Simulation summary

Cu₂HfSe₃ (space group C2/m) by DD-r2SCANH with spin-orbit coupling => theoretical band gap 1.25 eV
Mg₂ZrO₄ (space group C2/m) by hybrid DFT (HSE06) => theoretical band gap 5.57 eV
Ag₂MgSiS₄ (space group I4̄2m) by hybrid DFT (HSE06) => theoretical band gap 2.67 eV
Sr2CaWO6 (space group P21/c) by hybrid DFT (HSE06) => theoretical band gap 4.67 eV [observed: optical gap 3.6 eV (at room temperature, from the onset of optical absorption)]
V₂As₄O₁₅ (space group P2₁) by hybrid DFT (HSE06) => theoretical band gap 3.73 eV
CdZn₄O₅ (space group I4̄m2) by DFT (r2SCAN) => theoretical band gap 0.72 eV
6H-SiC (space group P6₃mc) by hybrid DFT (HSE06) => theoretical band gap 2.91 eV [observed: band gap 3.0 eV (6H, UV-Vis-NIR transmission)]
Rb₂ZnSnTe₄ (space group I4̄) by hybrid DFT (HSE06) => theoretical band gap 1.97 eV
Zn8Sc15GaO32 (space group R-3m), no spin by hybrid DFT (HSE06) => theoretical band gap 4.95 eV
orthorhombic AgInS₂ by DD-r2SCANH with spin-orbit coupling => theoretical band gap 1.91 eV [observed: band gap 1.94 eV (powder, diffuse reflectance)]
Mg₈PbGe₇As₁₂P₄ (space group P1) by r2SCANh => theoretical band gap 1.65 eV
SrBi₂O₆ (space group P3̄1m), start: r²SCAN by GW (G0W0@r2SCAN) => theoretical band gap 3.10 eV [observed: band gap 1.93 eV (PbSb2O6 type)]
wulfenite (PbMoO₄) by hybrid DFT (HSE06) => theoretical band gap 3.99 eV
Be₈HgCd₇Ge₁₆P₃₂ (space group I4̄) by r2SCANh => theoretical band gap 1.76 eV
Ag₄Zn₇In₄SnTe₁₆ (space group I4̄) by HSEsol => theoretical band gap 0.32 eV
HgSnSbP (space group Cc) by hybrid DFT (HSE06) => theoretical band gap 0.00 eV
HfZr5BC5 (space group C2/m), no spin by DFT (r2SCAN) => theoretical band gap 0.00 eV
Ba₂GeSe₄ (space group P2₁/m) by DFT (r2SCAN) => theoretical band gap 1.90 eV
Cu2PSe3 (space group Imm2) by r2SCAN+rVV10 => theoretical band gap 0.00 eV
Bi₃CuNb₁₂O₃₆ (space group P1) by hybrid DFT (HSE06) => theoretical band gap 1.34 eV
TaSbO₄ (space group P1̄) by hybrid DFT (HSE06) => theoretical band gap 3.75 eV [observed: TaSbO4 (phase not stated): band gap 3.7 eV (powder)]
BaSr₂MgSi₂O₈ (space group P3̄m1) by hybrid DFT (HSE06) => theoretical band gap 6.66 eV
Ba₃SrTi₄O₁₂ (space group I4mm), start: r²SCAN by GW (G0W0@r2SCAN) => theoretical band gap 3.59 eV
Ca₁₆BiAl₂₃O₅₂ (space group I4̄) by hybrid DFT (HSE06) => theoretical band gap 3.88 eV
Cs₈Cd₇In₈CrF₄₈ (space group P1) by hybrid DFT (HSE06) => theoretical band gap 1.59 eV
AgZn₂InS₄ (space group I4̄) by G0W0 with spin-orbit coupling => theoretical band gap 2.25 eV [observed: Ag0.5In0.5ZnS2 (alloy): optical gap 1.95 eV (solid solution of ZnS and AgInS2)]
SrZn₂O₃ (space group Pnma) by DD-r2SCANH with spin-orbit coupling => theoretical band gap 4.28 eV
RuIn₃ (space group P4₂/mnm) by hybrid DFT (HSE06) => theoretical band gap 0.56 eV
InAl31Sb16P16 (space group C2) by HSEsol => theoretical band gap 1.71 eV
Sr32V7MoN32 (space group P1) by DFT (r2SCAN) => theoretical band gap 0.35 eV
BaLaCuTe₃ (space group Pnma) by r2SCAN+rVV10 => theoretical band gap 1.01 eV
BaPtGa (space group P2₁3) by DFT (r2SCAN) => theoretical band gap 0.00 eV